Within PBEsol, tetragonal Sr$_3$Hf$_2$ZrO$_9$ in P4/mmm, #123 (biaxially strained by -1.5% in the (001) plane) is found to have a calculated energy band gap of 3.50 eV.
PbRuSe4 in Cmmm was studied in AM05, where its net spin moment equals 0.00 μ_B/atom.
hexagonal ruthenium monosilicide in P6$_3$/mmc, #194 was studied in TPSS, where its volume equals 16.8 Å³/atom.
Experimentally, Fe0.333Co0.333Ni0.333 (alloy, Fm-3m) has a saturation moment per atom of 1.702 μB (5 K, SQUID magnetometry). trigonal FeCoNi in P3m1, #156 was studied in LDA, where its net spin moment equals 1.40 μ_B/atom.
Within LDA, W2MoSi6 in C222 (-1.2% biaxial strain in the (010) plane) is found to have a minimum optical phonon frequency ω$_{min}$ at the Γ point (imaginary modes negative) of 161.0 cm⁻¹.
Within PBEsol, tetragonal Pb$_2$ZrRuO$_6$ in I4/m, #87 is found to have an electronic density of states near the Fermi level (within about 0.2 eV) of 0.298 states/eV per atom, an electron spin polarization in an energy window around E$_F$ of -91.49 % and a maximum spin magnetic moment on a single atom of 1.053 Bohr magnetons.
monoclinic TaTiPd$_2$Si$_4$ in Pm, #6 (at 2.5 gigapascals) was studied in LDA, where its electronic density of states near the Fermi level (within about 0.2 eV) equals 0.370 states/eV per atom.
Within LAK, rhombohedral Pd$_3$In$_2$ in R$\bar{3}$m, #166 is found to have an electronic density of states near the Fermi level (within about 0.2 eV) of 0.392 states/eV per atom.
paraelectric antimony sulfoiodide in Pnma, #62 (+2.4% uniaxial deformation along [010]) was studied in r2SCAN+D3(BJ), where its distance from sulfur to the furthest atom in its first coordination sphere equals 2.710 Å and its average transverse strain equals -0.766 %.
cubic perovskite calcium stannate was studied in PBEsol (remark: without LO-TO splitting), where its ω$_{max}$(Γ) equals 739 cm⁻¹.
hexagonal Mn$_3$Co$_2$Al$_3$ in P$\bar{6}$m2, #187 was studied in PBEsol, where its electronic density of states near the Fermi level (within about 0.2 eV) equals 0.730 states/eV per atom, its electron spin polarization in an energy window around E$_F$ equals -14.93 % and its maximum spin magnetic moment on a single atom equals 2.967 Bohr magnetons.
Within SevenNet-0+D3(BJ) (machine-learned potential), Sc6YN7 in Immm is found to have a K$_0$ of 197 GPa.